Computed values

Crystal; Symmetry; Case; experiment; Theory; Remark; Result
beta-TaNO; P21/c; -; volume 10.66 Å³/atom (diffraction); DFT (LDA); -; atomic volume 10.4 Å3/atom
CaZrN2; R-3m; at 12 GPa; -; DFT-PBEsol; -; theoretical Eg^dir 0.822 eV
Ca4PNBr2; P2/m; -; -; r2SCAN+SOC; doubtful; hole effective mass (harmonic mean over directions) 0.805 m_e
K2NaTa3O9; P-3m1; -; -; DFT-PBEsol; -; "wavenumber of the lowest-lying optical phonon at the Brillouin zone centre (negative if imaginary) 28.08 cm^-1; relative permittivity εr (electronic contribution, averaged over directions) 5.370; long-wavelength index of refraction (isotropic average) 2.317; signed birefringence (nε − nω) -0.001"
Mg3ZnGe2O8; P-3m1; lattice parameters set to Mg3ZnSi2O8 values; -; SCAN+rVV10; -; theoretical Eg^dir 3.900 eV
ZnZr; P-3m1; on the lattice of MgZr; -; TM; -; "DOS near EF (about ±0.2 eV) 0.945 states/eV per atom; mean Fermi velocity ⟨vF⟩ 2.844 10⁵ m/s"
TiTa5C3; R3; -; -; SevenNet-0 (machine-learned potential); -; bulk modulus K 232 GPa
LiYSSe; R3m; -; -; PET-OMAD-S+D3(BJ) (machine-learned potential); -; atomic volume 19.8 Å3/atom
Cu3Ni; I4/mmm; -; -; WC; -; formation energy 0.02 eV/atom
Cs4ZnSb2; R-3m; -; -; B1WC; -; theoretical bandgap energy 1.70 eV
HfPt2Te6; R-3; -; -; rev-vdW-DF2; -; "elastic tensor component C33 21.71 GPa; elastic tensor component C44 11.56 GPa; isotropic Poisson ratio (VRH) 0.289"
VAu; P2/m; -; -; DFT-r2SCAN; -; "density 13.60 g cm⁻³; avg. NN distance rNN 2.687 Å; lattice parameter a 4.981 Å; length of lattice vector b 2.722 Å; c 6.879 Å; lattice angle β of the conventional cell 103.2 °"
WPd4; I4/m; -; -; TASK; -; theoretical bandgap energy 0.00 eV
Ba2LaRuO6; R-3; -; -; PBEsol+DMFT; not the ground state; "highest long-lived on-site d-electron moment in the paramagnetic (PM) phase 2.394 μ_B; max. d-shell μ_inst 2.704 μ_B"
SrMgTiPt2; I-4m2; -; -; DFT-r2SCAN; without LO-TO splitting; top zone-centre optical mode 314 cm^-1
In3Ga3AlSb7; R3m; -; -; DFT-r2SCAN; -; "wavenumber of the lowest-lying optical phonon at the Brillouin zone centre (negative if imaginary) 23.44 cm^-1; average lattice thermal conductivity at 300 K 12.50 W/(m·K); in-plane (⊥ c) lattice thermal conductivity at 300 K 13.89 W/(m·K); c-axis κ_lat at 300 K 9.698 W/(m·K); direction-averaged lattice contribution to the thermal conductivity at 300 K with every element isotopically pure 12.63 W/(m·K)"